AsTaO4 [Cmmm, No. 65], initialized in the P-1 phase by RPBE => calculated min. direct gap 1.253 eV
SiGe7 [P-43m] by HSE06 => calculated min. direct gap 0.721 eV
aluminum tantalum oxide AlTaO4 [P2/c, No. 13] by HSEsol => calculated min. direct gap 5.425 eV
GaBNAs [P-6m2, No. 187], pressure: 0.5 GPa by HSE06+D3(BJ) => calculated min. direct gap 0.362 eV
cinnabar (HgS) [P3221, No. 154] by LDA => calculated min. direct gap 0.972 eV [measured: band gap = 2.0 eV (hexagonal, 300 K)]
beta-WSi2 by HSE06 => calculated min. direct gap 1.169 eV
zirconium platinum selenide ZrPtSe4 [P2/c, No. 13], (100) in-plane biaxial strain of +1% by rev-vdW-DF2 => calculated min. direct gap 0.362 eV
SrPbAsI [Pmm2, No. 25] by GLLB-SC => calculated min. direct gap 1.918 eV
scandium indium nitride Sc5InN6 [Cmmm, No. 65], +2% biaxial strain parallel to (100), zero out-of-plane strain by LAK => calculated min. direct gap 1.148 eV
aluminum gallium nitride AlGa2N3 [P-3m1, No. 164], lattice fixed to that of AlSc2N3 by PBE0 => calculated min. direct gap 3.498 eV [measured: AlGa2N3 (alloy, P63mc): band gap = 4.09 eV (film, photoluminescence peak)]
lead zinc telluride PbZnTe2 [I4/mcm, No. 140] by AM05 (remark: doubtful: the gap is so narrow that the bands may be crossed or inverted) => calculated min. direct gap 0.216 eV
Al3P2As [P3m1, No. 156], +1% uniaxial strain parallel to [0001] by GW (G0W0 from PBE) => calculated min. direct gap 2.687 eV
magnesium zinc oxide Mg2ZnO3 [I4/mmm, No. 139], (001) in-plane biaxial strain of -0.75% by PBE => calculated min. direct gap 3.195 eV
Ge3Si3N8 [Pm, No. 6], pressure: 6 GPa by PBE0 => calculated min. direct gap 5.926 eV
Al8P7As [Cm, No. 8], (010) in-plane biaxial strain of +2% by PBEsol => calculated min. direct gap 0.329 eV
Ge5SiN8 [R-3m], +3% biaxial strain in the (0001) plane by PW91 => calculated min. direct gap 1.381 eV
yttrium scandium aluminum nitride YScAlN3 [P3m1, No. 156] by r²SCAN => calculated min. direct gap 1.928 eV
AlB3N4 [P-43m, No. 215], +4.5% uniaxial strain parallel to [111] by HSE06@PBE => calculated min. direct gap 4.842 eV
Sn5Ge3O8 [Imm2, No. 44], (001) in-plane biaxial strain of +2.25% by r²SCAN => calculated min. direct gap 0.995 eV
mercury indium gallium telluride HgInGaTe4 [I-4, No. 82] by HSE06@PBE => calculated min. direct gap 1.177 eV
Tl3ClBr2 [P-6m2], +2.4% biaxial strain in the (0001) plane, other dimensions held by PBEsol => calculated min. direct gap 2.081 eV
gallium aluminum nitride GaAlN2 [P3m1, No. 156] by WC => calculated min. direct gap 2.521 eV
B1 CaSe, +0.75% uniaxial strain parallel to [110] by GW (G0W0 from PBE) => calculated min. direct gap 4.353 eV [measured: unstrained CaSe (Fm-3m): smallest direct gap = 4.9 eV]
Mg2STe [P4/mmm, No. 123], pressure: 2 GPa by HSE06@PBE => calculated min. direct gap 2.091 eV
magnesium zinc selenide MgZnSe2 [P3m1, No. 156] by PBE => calculated min. direct gap 1.562 eV
In2AlGaP3As [Amm2, No. 38] by HSE06 => calculated min. direct gap 1.587 eV
Bi3SbSe6, two-dimensional (2D) nanosheet by r²SCAN => calculated min. direct gap 1.335 eV
Al2TaNbO8 [C2] by B3LYP => calculated min. direct gap 4.731 eV
cubic BaTiO3 [Pm-3m, No. 221] by LDA => calculated min. direct gap 1.866 eV [measured: band gap = 3.41 eV (thermal gap from high-temperature equilibrium conductivity (above 600 C), conductivity minimum vs PO2)]
cadmium zinc telluride CdZnTe2 [R3m, No. 160] by SCAN => calculated min. direct gap 0.907 eV
Ta3SbO10 [Pm, No. 6] by HSE06@PBE => calculated min. direct gap 3.161 eV
CdHgZnSe3 [Imm2] by revPBE => calculated min. direct gap 0.201 eV